Compound  Space group  System  Theory  Remark  Result  experiment
RbCsBr2  P4/mmm  -  PET-OMAD-S (machine-learned potential)  -  volume 44 Å³ per atom  -
TiCoAs  F-43m  on the lattice of TiCoSb  B3LYP  -  theoretical band gap 2.0 eV  -
Mg3Li5  Cmmm  -  DFT-PBE  doubtful: the cell and its end members may not have kept one structure  energy of mixing from Mg and Li in the P63/mmc structure -45.16 meV/atom  -
B2NAs  P-4m2  under biaxial strain of +1% in the (100) plane  PBE+D3(BJ)  -  volume 10 Å³ per atom  -
marcasite-type FeSe2  Pnnm  -  PET-OMAD-S (machine-learned potential)  -  shear modulus (Hill average) 90.51 GPa; Young's modulus (Hill average) 219.3 GPa; highest zone-centre vibration of the computed cell 303.5 cm⁻¹; Poisson's ratio (Hill average) 0.212; longitudinal speed of sound in a polycrystal 5.763 km/s; transverse speed of sound in a polycrystal 3.486 km/s  -
TiYGe  P4/nmm  -  DFT (LDA)  -  formation energy -0.8 eV per atom  -
zinc-blende ZnS  F-43m  at 4.5 GPa  GW (G₀W₀@PBE)  -  theoretical band gap 3.6 eV  ZnS (zinc blende, F-43m) at ambient pressure: band gap = 3.7 eV
GaBPSb  P3m1  -  DFT-r2SCAN  -  hole mass (harmonic mean over directions) 0.233 m_e  -
PtRuZrSi2  I-4m2  -  DFT-PBEsol  -  volume 15 Å³ per atom  -
H2CdO2  P-3m1  -  PBE+D3(BJ)  doubtful  shortest distance from H to its first shell of neighbours 0.983 Å; longest distance from H to its first shell of neighbours 0.983 Å  -
magnesite (MgCO3)  -  -  DFT-PBEsol  -  lattice constant a 4.648 Å; lattice constant c 14.88 Å; density 3.016 g/cm³; mean distance to the nearest neighbour 1.454 Å; shortest distance from C to its first shell of neighbours 1.293 Å; longest distance from C to its first shell of neighbours 1.293 Å  a = 4.636, c = 15.017 Å (calcite structure, powder, 300 K, energy-dispersive XRD), density = 3.04 g/cm³ (magnesite)
Hg3Zr  Pm-3m  -  DFT-PBEsol  -  volume 21 Å³ per atom  volume = 20.79 Å³/atom (diffraction)
HfZrTi2N4  I-4m2  -  DFT-PBEsol  -  bulk modulus 280 GPa  -
ZnMgO2  P3m1  +4.5% strain along [0001], no Poisson relaxation  PBEsol+D3  -  mean electron effective mass 0.24 electron masses  -
rock-salt HfC  -  under biaxial strain of -1% in the (110) plane  DFT-PBE  -  volume 12 Å³ per atom  -
delta-SnAu  -  P = 2 GPa  PBE+D3(BJ)  -  theoretical band gap 0.0 eV  SnAu (B8_1, P63/mmc) at ambient pressure: band gap = 0 eV (a metal, no gap)
β-BeO  -  sheared by +2.25% between the [100] and [001] axes  PBEsol on HSE06 bands + spin-orbit coupling  -  electron mobility at 300 K (mean over directions) 454.3 cm²/(V s)  -
LiK  Pm-3m  -  WC  -  density of states within about 0.4 eV of the Fermi level 0.631 states/eV per atom  -
calcite CaCO3  -  -  MS2  -  mean electron effective mass 1.68 electron masses  -
3R-CaSi2  R-3m  -  DFT-r2SCAN  -  density of states within about 0.2 eV of the Fermi level 0.189 states/eV per atom; mean Fermi velocity 4.024 10⁵ m/s; Drude plasma energy (mean over directions) 2.077 eV; Drude plasma energy (in the basal plane) 1.809 eV; Drude plasma energy (along c) 2.529 eV; resistivity times mean free path, ρλ (mean over directions) 49.76 10⁻¹⁶ Ω m²  -
BeHg3Te4  P-43m  -  DFT-PBE  doubtful: the gap is so narrow that the bands may be crossed or inverted  theoretical band gap 0.0 eV  -
hexagonal TiB2  -  -1.2% [1-100] uniaxial strain  DFT-r2SCAN  -  density of states within about 0.2 eV of the Fermi level 0.124 states/eV per atom; Drude plasma energy (mean over directions) 3.759 eV; resistivity times mean free path, ρλ (mean over directions) 22.94 10⁻¹⁶ Ω m²; energy relative to the unstrained cell 2.573 meV/atom; uniaxial stress, positive in tension -8.108 GPa  -
B1 YSe  -  -  rev-vdW-DF2  -  density of states within about 0.2 eV of the Fermi level 0.494 states/eV per atom; mean Fermi velocity 8.533 10⁵ m/s  -
rock-salt ZrC  Fm-3m  -  DFT-PBEsol  -  resistivity at 300 K 16 μΩ cm  resistivity = 42 μΩ cm (cubic (A1))
ε-FeSi  P2_13  P = 4 GPa  DFT-PBEsol  -  longitudinal speed of sound in a polycrystal 8.452 km/s; transverse speed of sound in a polycrystal 4.923 km/s; elastic Debye temperature 741.9 K  FeSi (P213) at ambient pressure: Debye temperature = 680 K (single crystal, from elastic constants, from measured low-temperature elastic constants)
AgAl  R-3m  -  DFT-PBEsol  -  volume 16 Å³ per atom  -
rock-salt PbSe  Fm-3m  -  SCAN  -  volume 29 Å³ per atom  volume = 28.67 Å³/atom (298 K, diffraction)
RhLaSi3  I4mm  -  PBEsol+SOC  -  density of states within about 0.2 eV of the Fermi level 0.355 states/eV per atom  -
AlB2P2As  I-4m2  +1% [001] uniaxial strain  r2SCAN+D4  -  volume 15 Å³ per atom  -
scheelite SrWO4  I41/a  -  DFT (LDA)  doubtful  hole mass (harmonic mean over directions) 2.268 m_e  -
NaN3  R-3m  -  DFT-PBEsol  -  lowest optical phonon at the zone centre (negative if imaginary) 126.7 cm⁻¹; mean electronic relative permittivity 2.347; long-wavelength refractive index (mean over directions) 1.532; birefringence (extraordinary less ordinary index) 0.429  electronic permittivity = 2.2, refractive index = 1.38 (in the basal plane), size of the birefringence = 0.36 (at 589 nm)
W3Nb  Pm-3m  -  DFT-PBE  -  density of states within about 0.2 eV of the Fermi level 1.424 states/eV per atom; mean Fermi velocity 3.499 10⁵ m/s  -